First-principles data

The (110) surface of zinc-blende AlAs (F-43m) (6.0 Å film) was studied in LDA, where its surface formation energy equals 0.96 J/m2.
MoSeTe (P63mc) was studied in rev-vdW-DF2, where its unit-cell parameter a equals 3.425 Å, its c lattice constant equals 13.54 Å, its theoretical density equals 7.303 g cm⁻³, its ⟨d_NN⟩ equals 2.612 Å and its average spacing between neighboring layers equals 6.772 Å.
Within PBEsol, fluorine at the oxygen position (next to 4 Mg) in tetragonal ordered Mg₀.₄Zn₀.₆O (I-4m2) (20% F) is found to have a computed largest energy gap near the Fermi level of 0.451 eV and a computed energy of the lowest unoccupied state relative to the highest occupied state of 0.000 eV. As measured, Mg0.4Zn0.6O (alloy, wurtzite, P63mc) has an optical gap of 4.35 eV (film, 298 K, approximate, excitonic absorption edge, barrier layers, optical transmittance).
Within PBE, a neutral vacancy on the silicon sublattice (site 2 of 7) in orthorhombic ordered TaWGe₀.₅Si₃.₅ (Imm2) (24-atom cell) is found to have an average displacement of first-nearest-neighbor atoms away from the defect site of 0.000 Å and a largest displacement of a host atom of 0.107 Å.
A (11-20)-oriented surface of hexagonal MoP (molybdenum monophosphide) (P-6m2) (6.4 Å film) was studied in PBE, where its DOS near E_F (about ±0.2 eV) equals 0.733 states/eV per atom.
The (100) surface of In3Ga2As4Sb (Imm2) (4.2 Å film) was studied in PBE+D3(BJ) (remark: doubtful: it includes the strain energy of another functional's geometry), where its surface formation energy equals 0.56 J/m2.
Within LDA, an atomically thin sheet of orthorhombic germanium(II) selenide (3 layers) (remark: doubtful) is found to have a cleavage energy E_cl of 0.40 J/m2.
Within HSE06@PBE, a (010)-oriented surface of orthorhombic sodium cadmium chloride (Na₂CdCl₄) (Pbam) (17.7 Å film) is found to have an ionisation energy of 8.14 eV.
Within MACE-MPA-0+D3(BJ) (machine-learned potential), monoclinic BiSb₃SeTe₅ (Cm) is found to have an average volume per atom of 31.4 A^3/atom.
Within PW91, a (10-10)-oriented surface of trigonal magnesium nickel oxide (MgNi₂O₃) (P-3m1) (7.7 Å film) is found to have a magnetic moment per atom of 0.45 Bohr magnetons per atom.
Within HSE06@PBE, rhombohedral lead tin telluride (PbSnTe₂) (R-3m) is found to have a computed direct band gap of 0.455 eV.
Within PET-OMat-S (machine-learned potential), gallium at the tin position in beta-tritin tetranitride (1 in 12) is found to have a substitution energy E_sub of 0.01 eV.
Neutral interstitial germanium in monoclinic Ge₄N₄OS (Cm) (30-atom cell, from the pure elements) was studied in PBE+D3(BJ) (remark: doubtful: it includes the strain energy of another functional's geometry), where its energy of formation equals 2.80 eV.
A (010)-oriented surface of orthorhombic manganese gallium boride (Mn₂GaB) (Pmn2₁) (6.5 Å film) was studied in PBEsol, where its ⟨d_NN⟩ equals 2.095 Å, its film thickness (nucleus to nucleus) equals 4.424 Å and its closest atom–atom distance equals 1.995 Å.
Within PBE, a neutral vacancy on the cadmium sublattice in orthorhombic ordered Mg₀.₂₅Cd₀.₅Zn₀.₁₂₅Hg₀.₁₂₅Te (Imm2) (32-atom cell) is found to have an average displacement of first-nearest-neighbor atoms away from the defect site of -0.171 Å and a largest displacement of a host atom of 0.284 Å.
Within HSE06@PBE, the tetragonal gamma-lithium aluminium oxide (001) surface (7.8 Å film) is found to have a computed electronic band gap of 5.46 eV.
Within vdW-DF, the zinc blende magnesium selenide (110) surface (8.4 Å film) is found to have an EA of 3.32 eV.
Aluminum at the zinc position (site 1 of 3) in monoclinic Ag₃Zn₃Sn₂ intermetallic (Pm) (under -0.5% of biaxial strain in the (010) plane (on the ordered crystal's own axes), 8.33% Al) was studied in PBEsol, where its DOS near E_F (about ±0.4 eV) equals 0.301 states/eV per atom.
Within MS2, neutral interstitial nitrogen in trigonal gallium aluminum nitride (GaAl₂N₃) (P-3m1) (24-atom cell, from the pure elements) (remark: doubtful: it includes the strain energy of another functional's geometry) is found to have an energy of formation of 5.67 eV.
Within PBEsol, tetragonal gold thallium selenide (AuTlSe₂) (I-4m2) is found to have a formation energy per atom of 0.02 eV per atom.
Within PET-OMAD-S (machine-learned potential), tin at the antimony position (next to 3 Al and 1 In) in rhombohedral ordered In₀.₅Al₀.₅Sb (R3m) (1 in 14) is found to have a substitution energy E_sub of 0.78 eV.
Within LDA, cubic lithium indium tungsten oxide (LiInW₂O₆) (Fm-3m) is found to have an average volume per atom of 11.8 A^3/atom.
Within rev-vdW-DF2, an atomically thin sheet of monoclinic HfSSe (P2₁/m) (3 layers) (remark: doubtful) is found to have a CBM effective mass of 0.41 m_0.
the monoclinic ordered Sn₀.₅Ge₀.₅O₂ (010) surface (P2₁/c) (9.3 Å film) was studied in HSE03, where its ionisation energy equals 9.19 eV.
Within PBE, Ta2O5 (Pbam) is found to have an average volume per atom of 17.8 A^3/atom. When Ta2O5 (Pmmm) is measured, the volume is 12.73 Å³/atom (diffraction).
the trigonal Ga₂SiTe (11-20) surface (P3m1) (4.1 Å film) was studied in HSE06+D3(BJ), where its EA equals 3.56 eV.
A neutral vacancy on the scandium sublattice (7-fold site) in rhombohedral Sc₂CSe (R3m) (28-atom cell) was studied in r²SCANh, where its computed largest energy gap near the Fermi level equals 0.799 eV, its computed energy of the lowest unoccupied state relative to the highest occupied state equals 0.473 eV, its total spin magnetic moment of the cell equals 3 μ_B and its maximum local spin moment equals 0.931 μ_B.
A substitutional lead dopant in bcc molybdenum (3.12% Pb) was studied in PBE, where its unit-cell parameter a equals 3.177 Å, its mean dopant–neighbour distance over the 8 closest atoms equals 2.848 Å and its change in average atomic volume equals 1.465 %.
Within PBEsol, orthorhombic MgPb intermetallic (Pmma) is found to have a unit-cell parameter a of 5.336 Å, a length of lattice vector b of 3.542 Å, a c lattice constant of 5.336 Å, a theoretical density of 7.623 g cm⁻³, a ⟨d_NN⟩ of 3.200 Å and a closest atom–atom distance of 3.200 Å.
Within WC, a (001) thin film of PtAl intermetallic (about 10 Å thick) is found to have a work function φ of 4.59 eV.
Within r2SCAN, a neutral vacancy on the oxygen sublattice (site 2 of 6) in monoclinic tungstia (P2₁/c) (32-atom cell) (remark: doubtful: the result may have an error that comes from the set-up or the analysis) is found to have an average displacement of first-nearest-neighbor atoms away from the defect site of 0.330 Å.
A (10-10)-oriented surface of hexagonal manganese niobium carbide (MnNbC₂) (P6₃/mmc) (7.3 Å film) was studied in PBE (remark: doubtful), where its work function φ equals 4.58 eV.